Computed values

| Crystal | Space group | Case | Theory | Remark | Result | measured |
|---|---|---|---|---|---|---|
| VZrCN | R-3m, No. 166 | - | MACE-MPA-0 (machine-learned potential) | - | elastic constant C44 64.39 GPa; Poisson's ratio (Hill average) 0.337; longitudinal speed of sound in a polycrystal 7.580 km/s; transverse speed of sound in a polycrystal 3.762 km/s; elastic Debye temperature 568.1 K | - |
| BaGaSnSb3 | P21/m, No. 11 | - | DFT (PBEsol) | - | shortest distance between two atoms 2.709 Å | - |
| Zr3Fe2Ir | P4/mmm, No. 123 | - | DFT (LDA) | - | density of states within about 0.2 eV of the Fermi level 0.664 states/eV per atom; spin polarisation near the Fermi level 46.85 %; largest spin moment on one atom 0.751 μB | - |
| KAuCl2 | P63/mmc, No. 194 | - | DFT (PBEsol) | - | energy of formation -1.07 eV/atom | - |
| Co3Te4 | R-3m | neutral Co interstitial, 28-atom cell, Co-rich | SOGGA | doubtful: it includes the strain energy of another functional's geometry | defect formation energy 0.15 eV | - |
| VW4Si3(100) surface | I4/mcm, No. 140 | film thickness 9.6 Å | MS-PBEl | doubtful: it includes the strain energy of another functional's geometry | surface energy 3.12 J/m2 | - |
| SrRu2O6 | P63/mcm, No. 193 | - | MACE-MPA-0 (machine-learned potential) | - | shear modulus (Hill average) 27.06 GPa; Young's modulus (Hill average) 72.85 GPa; elastic constant C11 152.9 GPa; elastic constant C12 97.01 GPa; elastic constant C13 38.47 GPa; elastic constant C33 99.31 GPa | - |
| BaPtAl2(001) surface | Cmcm, No. 63 | film thickness 14.6 Å | hybrid DFT (HSE06) | doubtful: it includes the strain energy of another functional's geometry | surface energy 0.99 J/m2 | - |
| cesium bromodiiodide(010) surface | Pnma, No. 62 | film thickness 13.1 Å | DFT (r2SCAN) | - | electron affinity 3.80 eV | - |
| Mg3Au2Zn4(010) surface | C2/m, No. 12 | film thickness 8.5 Å | N12 | doubtful: it includes the strain energy of another functional's geometry | surface energy 1.04 J/m2 | - |
| hexagonal diamond Si | P63/mmc | (10-11) surface, 4.4 Å film, hydrogen-capped | HSE12s | - | calculated band gap 2.48 eV | bulk Si (4-layer polytype, P63/mmc): band gap 1.2 eV (optical transmission) |
| Mg2IrZn2(001) surface | C2/c, No. 15 | film thickness 9.9 Å | BLYP | doubtful: it includes the strain energy of another functional's geometry | surface energy 0.96 J/m2 | - |
| LiAuS2 | C2/m | (100) surface, 6.7 Å film | BLYP | - | ionization energy 5.82 eV | - |
| Co2Pt3Ni2 | R3m, No. 160 | - | PET-OMat-S (machine-learned potential) | - | elastic constant C44 65.66 GPa; Poisson's ratio (Hill average) 0.319 | - |
| TaWMo2C4(11-20) surface | P3m1, No. 156 | film thickness 5.8 Å | r2SCAN+SOC | doubtful: it includes the strain energy of another functional's geometry | surface energy 3.45 J/m2 | - |
| Zn3Se2Te | C222, No. 21 | V_Zn (q = 0) center (next to 3 Se and 1 Te), relative to the pure elements, supercell of 24 atoms | DFT (PBEsol) | - | defect formation energy 2.67 eV | - |
| UMn4P2(001) surface | P42/mnm, No. 136 | film thickness 3.6 Å | PBEsol+SOC | doubtful | net moment 0.51 μB/atom | - |
| Sc4P3Te | P63/mmc, No. 194 | - | TASK | - | density of states within about 0.4 eV of the Fermi level 0.257 states/eV per atom | - |
| Zr2Mo3Si4 | P21/c | - | DFT (r2SCAN) | - | volume 15.6 Å³/atom | - |
| Cs2SnCl4Br2 | I4/mmm, No. 139 | - | evGW0@r2SCAN | - | calculated gap between filled and empty levels 5.007 eV | - |
| Sr3Ti2SnO9 | P-3m1, No. 164 | - | DD-r2SCANH | - | calculated widest gap near the Fermi level 4.818 eV; calculated gap between filled and empty levels 4.818 eV | - |
| Hf2Ni4ZnIn | P-3m1 | (10-10) surface, 10.8 Å film | optPBE-vdW | - | work function 4.09 eV | - |
| ordered GaP0.5Sb0.5 | - | thin (010)-oriented layer, ~7 Å thick ({11-20} of the parent hexagonal lattice), outermost Ga replaced by In | DFT (PBEsol) | - | calculated band gap 0.00 eV | - |
| CrTeSe4 | P2/m, No. 10 | - | DFT (LDA) | - | net moment 0.36 μB/atom | - |
| CdTiTeO6 | P312 | (11-20) surface, 10.3 Å film | hybrid DFT (HSE06) | - | surface energy 1.12 J/m2 | - |
| PdSe2 | Pa-3 | As substituting for Pd, 1 in 8 | r2SCAN+SOC | - | density of states within about 0.4 eV of the Fermi level 0.530 states/eV per atom | - |
| cadmium diarsenide(001) surface | P21/c, No. 14 | film thickness 12.3 Å | hybrid DFT (HSE06) | - | ionization energy 5.27 eV | - |
| Pd6ZnSi | I4/mmm | - | rev-vdW-DF2 | - | calculated band gap 0.00 eV | - |
| As2Se5 | Fdd2 | - | DFT (LDA) | - | calculated widest gap near the Fermi level 1.803 eV; calculated gap between filled and empty levels 1.803 eV | - |
| Fe2PtNi | I4/mmm, No. 139 | Ru_Fe center, on 1 of 16 sublattice sites | DFT (r2SCAN) | doubtful | net spin moment of the cell 55.27 μB | - |
| CuNbO3 | P-1, No. 2 | Zn_Cu center, on 1 of 6 sublattice sites | DSH | - | calculated widest gap near the Fermi level 1.537 eV; calculated gap between filled and empty levels 1.537 eV; net spin moment of the cell 1 μB; largest spin moment on one atom 0.245 μB | undoped CuNbO3 (phase not stated): band gap 2.0 eV (approximate) |
| VW2B2 | P4/mbm, No. 127 | H_i (q = 0) center, relative to the pure elements, supercell of 30 atoms | rev-vdW-DF2 | doubtful: it includes the strain energy of another functional's geometry | defect formation energy 0.84 eV | - |